At the DFT-r2SCAN level, rhombohedral CdHgSTe (No. 160) (on the lattice of HgZnSTe) shows a mean nearest-neighbor separation of 2.535 Å and a mean first-shell distance at the Cd site of 2.454 Å.

As measured, BiNaS2 (alloy, Fm-3m) has a band gap of 1.4 eV (nanostructure, optical absorption). At the DFT (LDA) level, tetragonal BiNaS2 (No. 141) (+0.5% uniaxial strain along [110]) shows a calculated minimum direct band gap of 0.841 eV.